First-principles data

At the HSE06 level, AlNbCl<sub>8</sub> (Cmcm) shows a calculated energy band gap of 3.25 eV.
According to HSE06, Li6UHf2N6 (P-31m) has a calculated minimum direct band gap of 1.11 eV.
According to r²SCAN+U, triclinic BGd$_{16}$O$_{48}$Ti$_{15}$ (#1) has a bulk modulus B of 173 GPa.
According to r²SCAN, W5Mo4Re3Si24 (C2/m) has a density of 8.81 g/cm3, an energy relative to the most stable decomposition products of 32 meV atom⁻¹, a crystal binding energy relative to isolated atoms of 5.82 eV per atom and an electronic DOS g(E$_F$) of 0.19 per eV per atom.
According to r²SCAN+U, a neutral oxygen vacancy in tetragonal AsCa$_5$Cr$_4$NaO$_{24}$Si$_5$ (#120) (O-rich limit) has a formation energy of 3.25 eV.
According to GGA-PBEsol, orthorhombic C$_2$V$_3$ (#63) has a density of 6.17 g/cm3, an energy relative to the most stable decomposition products of 7 meV atom⁻¹ and an electronic DOS g(E$_F$) of 0.47 per eV per atom.
At the r²SCAN+rVV10 level, a neutral aluminum vacancy in monoclinic AlTe (aluminium monotelluride) (#12) shows a ΔM$_{tot}$ per vacancy of 0.00 μB.
At the r²SCAN+rVV10 level, rhombohedral AgMgNaSbSe$_4$Tl (#160) shows a density of 5.77 g/cm3 and a crystal binding energy relative to isolated atoms of 3.16 eV per atom.
At the r²SCAN level, rhombohedral Hg$_2$In$_8$S$_{13}$Se$_3$Sn (#160) shows a V/N of 24.1 Å^3/atom.
According to r²SCAN+rVV10, orthorhombic Bi$_2$Sr$_9$Te$_6$ (#63) has a V/N of 39.0 Å^3/atom.
At the r²SCAN level, tetragonal GaLi$_5$N$_4$Zn$_2$ (#82) shows an elastic shear modulus of 93 GPa and a modulus of elasticity of 220 GPa.
According to r²SCAN, tetragonal Au$_2$Hf$_3$N$_6$Zr$_4$(001) surface (#107) has a F adsorption energy (r2SCAN) of -2.47 eV.
At the r²SCAN level, Gd4NiHf2O12 (P1) shows a calculated energy band gap of 0.71 eV.
Measurements on CdIn2NaO12P3 (C2/c) find a volume of 12.70 Å³/atom (diffraction). According to r²SCAN+rVV10, monoclinic CdIn$_2$NaO$_{12}$P$_3$ (#15) has a V/N of 12.7 Å^3/atom.
At the HSE06+D3 level, TlIn11Si12Se36 (P321) shows a V/N of 23.6 Å^3/atom.
At the r²SCAN level, the (010) surface of Sc2ZrN (Immm) shows an electron work function of 2.92 eV.